Compound; Space group; Case; Method; Remark; Result; experiment
NbTa2C3; I4/mmm, #139; nitrogen dopant on a carbon site (N_C) (next to 4 Nb and 2 Ta), 1 out of 15; PBE; -; density of electronic states g(E) within roughly 0.4 eV on either side of the Fermi level 0.336 states/eV per atom; -
AlB2-type HfB2; P6/mmm; Pb substituting for Hf, 25% Pb; r2SCAN; -; density of electronic states g(E) within roughly 0.4 eV on either side of the Fermi level 0.131 states/eV per atom; -
SnHgTi2; Pmmm, #47; bismuth dopant on a tin site (Bi_Sn), 12.5% Bi doping; LDA; -; density of electronic states g(E) within roughly 0.4 eV on either side of the Fermi level 0.803 states/eV per atom; -
CsScCl3; P63/mmc; neutral Sc vacancy, 30-atom cell; TPSS; doubtful: the average over energy may be far from the value at the Fermi level itself, and can even change the other way; density of electronic states g(E) within roughly 0.4 eV on either side of the Fermi level 0.148 states/eV per atom; -
V3TiO8; P2/m, #10; -; r2SCAN; -; "density of electronic states g(E) within roughly 0.4 eV on either side of the Fermi level 0.389 states/eV per atom; DOS spin polarization near E_F 99.52 %; maximum atom-resolved spin moment 0.998 μ_B"; -
TiNbAlC; P-3m1; W substituting for Ti, 1 in 8; r2SCAN; -; density of electronic states g(E) within roughly 0.4 eV on either side of the Fermi level 0.343 states/eV per atom; -
PtSnSe4; -; bismuth dopant on a tin site (Bi_Sn) in a sheet, 25% Bi doping; PBEsol; -; density of electronic states g(E) within roughly 0.4 eV on either side of the Fermi level 0.162 states/eV per atom; -
ScTe; P63/mmc; -; WC; -; density of electronic states g(E) within roughly 0.4 eV on either side of the Fermi level 0.635 states/eV per atom; -
PtTiSe4; C2/m, #12; -; vdW-DF2; -; density of electronic states g(E) within roughly 0.4 eV on either side of the Fermi level 0.378 states/eV per atom; -
EuGaAl2As; P3m1; Fe substituting for Al (7-fold site), 1 in 12; r2SCAN; doubtful; "density of electronic states g(E) within roughly 0.4 eV on either side of the Fermi level 0.705 states/eV per atom; DOS spin polarization near E_F 50.39 %"; -
TaNb2N3; P-6m2; -; PW91; doubtful: the average over energy may be far from the value at the Fermi level itself, and can even change the other way; density of electronic states g(E) within roughly 0.4 eV on either side of the Fermi level 0.109 states/eV per atom; -
Si3C; R3m; Mg substituting for Si (next to 3 C), 1 in 21; r2SCAN; -; density of electronic states g(E) within roughly 0.4 eV on either side of the Fermi level 0.133 states/eV per atom; -
Pt2Pd2GeSn; Pmmm; -; LAK; -; density of electronic states g(E) within roughly 0.4 eV on either side of the Fermi level 0.291 states/eV per atom; -
V2NbWO8; Pmmm, #47; -; PBEsol; -; "density of electronic states g(E) within roughly 0.4 eV on either side of the Fermi level 0.506 states/eV per atom; DOS spin polarization near E_F 55.18 %; maximum atom-resolved spin moment 1.395 μ_B"; -
AuPt; P4/mmm, #123; -; r2SCAN; -; "density of electronic states g(E) within roughly 0.4 eV on either side of the Fermi level 0.713 states/eV per atom; enthalpy of mixing ΔH_mix with respect to pure Fm-3m platinum and Fm-3m gold 72.36 meV per atom"; -
IrTiO4; Pmmm, #47; -; LAK; -; density of electronic states g(E) within roughly 0.4 eV on either side of the Fermi level 0.235 states/eV per atom; -
Mo; R-3m, #166; -; PBE; -; "density of electronic states g(E) within roughly 0.4 eV on either side of the Fermi level 0.653 states/eV per atom; intraband plasma frequency ω_p (isotropic average) 8.557 eV; Drude plasma frequency for light polarized in the basal plane 8.570 eV; c-axis Drude plasma frequency 8.530 eV; bulk resistivity × MFP, directional mean 6.036 10⁻¹⁶ Ω m²; basal-plane ρλ 6.004 10⁻¹⁶ Ω m²"; Mo (Im-3m): plasma energy = 7.2 eV (295 K, Drude fit), plasma energy = 7.5 eV, plasma energy = 7.46 eV (by Drude fit to optical constants), product of resistivity and mean free path = 7.7 10⁻¹⁶ Ω m² (film, 295 K, by Fuchs' model, Fuchs-Sondheimer fit of resistivity against thickness)
fcc Ir; Fm-3m; -; PBE; -; density of electronic states g(E) within roughly 0.4 eV on either side of the Fermi level 0.941 states/eV per atom; -
TiWN; P3m1; neutral Ti vacancy, 27-atom cell; r2SCAN; doubtful: the average over energy may be far from the value at the Fermi level itself, and can even change the other way; density of electronic states g(E) within roughly 0.4 eV on either side of the Fermi level 0.380 states/eV per atom; -
Mo5Ti2; Fmmm, #69; tantalum dopant on a molybdenum site (Ta_Mo) (next to 6 Mo and 2 Ti), 10% Ta doping; PBE; -; density of electronic states g(E) within roughly 0.4 eV on either side of the Fermi level 0.889 states/eV per atom; -
ordered Ba0.5Sr0.5RuO3; Imm2, #44; nitrogen dopant on an oxygen site (N_O) (site 2 of 3), 16.7% N doping; SCAN; -; "density of electronic states g(E) within roughly 0.4 eV on either side of the Fermi level 0.345 states/eV per atom; total spin magnetic moment of the cell 0.001 μ_B; maximum atom-resolved spin moment 0.000 μ_B"; -
WTa2; P4/mmm, #123; neutral tantalum vacancy (V_Ta) (next to 8 W), 24-atom simulation cell; r2SCAN; -; density of electronic states g(E) within roughly 0.4 eV on either side of the Fermi level 0.981 states/eV per atom; -
orthorhombic SnAg3; -; neutral silver-on-tin antisite defect (Ag_Sn), 32-atom simulation cell; PBEsol; -; density of electronic states g(E) within roughly 0.4 eV on either side of the Fermi level 0.280 states/eV per atom; -
TiCo; Pm-3m; -; PBEsol; not the ground state; "density of electronic states g(E) within roughly 0.4 eV on either side of the Fermi level 1.068 states/eV per atom; DOS spin polarization near E_F 14.75 %; maximum atom-resolved spin moment 0.688 μ_B; intraband plasma frequency ω_p (isotropic average) 5.511 eV; bulk resistivity × MFP, directional mean 6.039 10⁻¹⁶ Ω m²"; -